* tetragonal ordered Hf0.5Zr0.5Co2B2 [#123]: r²SCAN total magnetic moment per atom 0.00 Bohr magnetons per atom
* orthorhombic Ca5Al2 [#72]: derived from the RPA on formation and cohesion (on r²SCAN's orbitals) energy of formation of the compound per atom of calcium at the RPA level -0.20 eV
* LaCu3Cr4O12 [Im-3]: r²SCAN+U density ρ 6.18 g/cc, energy relative to the most stable decomposition products 19 meV/atom
* rhombohedral LuGa(BO3)2 [#148]: r²SCAN atomic volume 9.8 Å3/atom
* cubic NaCu3Ru4O12 [#204]: r²SCAN E_f -1.14 eV atom⁻¹
* orthorhombic BaYFe2O5 [#51]: HSE06 fit to orders, Monte Carlo (remark: classical, and 553 K with the quantum factor) antiferromagnetic ordering temperature T_N by HSE06 total-energy mapping 384 K [experiment: BaYFe2O5 (P4/mmm): Néel temperature 425 K]
* AgGa2Te3I [Cm]: r²SCAN density ρ 5.36 g/cc, energy relative to the most stable decomposition products 21 meV/atom, cohesion energy 2.77 eV atom⁻¹
* monoclinic ordered Sr1.25Ca0.75Si [#6]: HSE06 computed electronic band gap 0.82 eV